DFT results

crystal, space group, case, observed, theory, remark, result
Li5SbO, F-43m, -, -, DFT-PBE, -, electron band mass 0.12 mₑ
Pb7S5Te2, C2/m, -, -, DFT-PBEsol, -, G_VRH 29.44 GPa; Young's modulus (Voigt–Reuss–Hill average) 74.56 GPa; Poisson's ratio (Hill) 0.267; longitudinal acoustic velocity (polycrystalline average) 3.406 km s⁻¹; isotropic aggregate V_S 1.922 km s⁻¹
PtNiGeSi, Pm, -, -, PET-OMat-S (machine-learned potential), -, G_VRH 56.70 GPa; Young's modulus (Voigt–Reuss–Hill average) 151.3 GPa; Poisson's ratio (Hill) 0.334; longitudinal acoustic velocity (polycrystalline average) 4.738 km s⁻¹; isotropic aggregate V_S 2.366 km s⁻¹; Debye temperature from elastic wave velocities 323.9 K
V3Cr3Ga2, Pmm2, shear strain of +2.25% between the [001] and [010] directions, -, PET-OMat-S (machine-learned potential), -, strain-induced change in total energy 1.578 meV atom⁻¹; shear stress τ 1.676 GPa
PtZnSi, F-43m, -, -, DFT-PBEsol, -, density of states within about 0.2 eV of the Fermi energy 0.386 states/eV per atom; mean magnitude of the group velocity on the Fermi surface 10.16 10⁵ m/s
BaPd2PSb, P4mm, under biaxial strain of +1% in the (001) plane, -, DFT-PBE, -, a 4.452 angstrom; length of lattice vector c 6.080 angstrom; calculated density 6.930 g cm⁻³; average nearest-neighbor distance 2.711 angstrom; shortest Sb–neighbor distance in the first coordination shell 2.693 angstrom; d_max from Sb to its first coordination shell 2.765 angstrom
ordered MoS1.5Se0.5, P3m1, -, -, PBE+D3(BJ), -, atomic volume 18 A^3/atom
GeSb2S4, R3m, -, -, rVV10, -, atomic volume 24 A^3/atom
Ru2CoNi, R-3m, -2.4% biaxial strain in the (11-20) plane, -, DFT-PBEsol, -, total magnetic moment per atom 0.2 μB/atom
ordered Ga0.5Al0.5As, Cm, -, -, HSE06@PBE, -, theoretical E_g (direct) 1.824 eV
ordered In0.25Al0.75N, P3m1, external pressure of 4 GPa, -, DFT-PBEsol, -, hole conductivity effective mass (directional harmonic mean) 0.709 mₑ
PdCo2NiSi8, C2/m, -, -, DFT-PBEsol, -, density of states within about 0.4 eV of the Fermi energy 0.207 states/eV per atom
YAu4Al8, I4/mmm, -, -, revTPSS, doubtful: it includes the strain energy of another functional's geometry, formation energy from the elements -0.3 eV atom⁻¹
PdSe, P42/m, -, "PdSe (P42/mbc): volume = 19.50 Å³/atom (153 K, diffraction)", DFT-PBE, -, atomic volume 20 A^3/atom
Zn2SSe, F-43m, -, -, DFT-PBEsol, -, E − E(R3m ordering) 0.044 meV atom⁻¹
ordered Hf0.5Zr0.5AsI, -, free-standing 2D crystal, -, DFT (LDA), -, theoretical E_g (direct) 0.869 eV